Calculated properties

The (110) surface of BaVS$_{3}$ [C222$_{1}$] (17.2 Å thick) was studied in PBEsol, where its theoretical band-gap energy equals 0.00 eV. The (110) surface of CaZn$_{2}$Al$_{2}$ [P4/nmm] (6.2 Å thick) was studied in HSE06, where its theoretical band-gap energy equals 0.00 eV. Within PBE0, ordered CdS$_{0.25}$Te$_{0.75}$ [P$\bar{4}$3m] is found to have a theoretical band-gap energy of 1.99 eV. Within HSE06, Na3LiPo4Se4S4 [C222] is found to have a theoretical band-gap energy of 0.00 eV. Within HISS, the (001) surface of NbIr [Pmma] (14.5 Å film) is found to have a theoretical band-gap energy of 0.00 eV. In the lab, bulk NbIr (phase not stated) shows a band gap of 0 eV (a metal, no gap). Within WC, a (110) film of IrIn2 (about 9 Å thick) is found to have a theoretical band-gap energy of 0.00 eV. Within HSE06, KLiTa2O6 [R3] is found to have a theoretical band-gap energy of 4.37 eV. The (110) surface of RuFeP4 [P2/m] (4.9 Å film) was studied in N12, where its theoretical band-gap energy equals 0.00 eV. Within HSE06, Co2ZnGe [P4/mmm] is found to have a theoretical band-gap energy of 0.00 eV. The (0001) surface of Ni$_{3}$Fe [P6$_{3}$/mmc] (6.0 Å thick) was studied in SCAN+rVV10, where its theoretical band-gap energy equals 0.00 eV. Within HSE06, the (110) surface of AgAl$_{3}$ [P4/nmm] (4.1 Å thick) is found to have a theoretical band-gap energy of 0.00 eV. A (0001) slab of Pt$_{2}$Cu (roughly 13 Å in thickness, outermost Pt sites occupied by Au) was studied in HSE06, where its theoretical band-gap energy equals 0.00 eV. Within HSE06+D3(BJ), a 2D slab of Ga$_{6}$Se$_{5}$S [Cm] (N = 2 layers) is found to have a theoretical band-gap energy of 2.51 eV. Within r2SCAN+rVV10, the (11$\bar{2}$0) surface of Ta$_{2}$MoN$_{3}$ [P$\bar{6}$m2] (7.3 Å thick) is found to have a theoretical band-gap energy of 0.00 eV. The (001) surface of MgFe$_{4}$Sn$_{6}$ [I$\bar{4}$2m] (9.5 Å thick) was studied in HSE06, where its theoretical band-gap energy equals 0.00 eV. Within HSE12, the (100) surface of InB$_{4}$Sb$_{5}$ [Imm2] (3.7 Å thick) is found to have a theoretical band-gap energy of 1.78 eV. InAl$_{2}$Sb$_{3}$ [Imm2] was studied in PBEsol, where its theoretical band-gap energy equals 0.80 eV. The (100) surface of In$_{3}$Ga$_{2}$As$_{3}$Sb$_{2}$ [Imm2] (6.5 Å thick) was studied in SOGGA, where its theoretical band-gap energy equals 0.00 eV. Within HSE06, the (100) surface of FrLiPo [P4/nmm] (15.4 Å thick) is found to have a theoretical band-gap energy of 1.85 eV. Ca3Bi2Sb [P63/mcm] was studied in r²SCAN, where its theoretical band-gap energy equals 0.00 eV. BiSbP$_{2}$ [Pm] was studied in PBEsol, where its theoretical band-gap energy equals 0.00 eV. Within HSE06, Nd$_{2}$O$_{2}$S [P$\bar{3}$m1] is found to have a theoretical band-gap energy of 3.54 eV. Measurements on it find an optical gap of 4.28 eV (at an unstated temperature). Within HSE03+SOC, the (11$\bar{2}$0) surface of Y$_{2}$CF$_{2}$ [P$\bar{3}$m1] (9.1 Å thick) is found to have a theoretical band-gap energy of 1.40 eV. The (010) surface of Mg$_{2}$Cd$_{3}$Se$_{2}$Te$_{3}$ [Imm2] (4.5 Å thick) was studied in LDA, where its theoretical band-gap energy equals 2.09 eV. The (010) surface of Cs2ZnSi [Cmcm] (19.4 Å film) was studied in HSE12s, where its theoretical band-gap energy equals 0.00 eV. Within HSE06, the (110) surface of In$_{2}$HfCl$_{2}$Br$_{4}$ [C2/m] (11.7 Å thick) is found to have a theoretical band-gap energy of 3.58 eV. The (11-20) surface of KLiRhF6 [P312] (7.8 Å film) was studied in GAM, where its theoretical band-gap energy equals 0.00 eV. Within r2SCAN+D3(BJ)-ATM, a 2D slab of TaSn$_{2}$SSe$_{5}$ [Cm] (layer number N = 1) is found to have a theoretical band-gap energy of 0.00 eV. Mn$_{4}$AlC$_{2}$As [P$\bar{6}$m2] was studied in HISS, where its theoretical band-gap energy equals 0.00 eV. Cd$_{4}$HgSeTe$_{4}$ [Cm] was studied in HSE06, where its theoretical band-gap energy equals 0.77 eV. Within r²SCAN, MoWPt$_{4}$Si$_{6}$ [Pm] is found to have a theoretical band-gap energy of 0.00 eV. In$_{2}$SnS [I$\bar{4}$2d] was studied in PBEsol, where its theoretical band-gap energy equals 0.00 eV.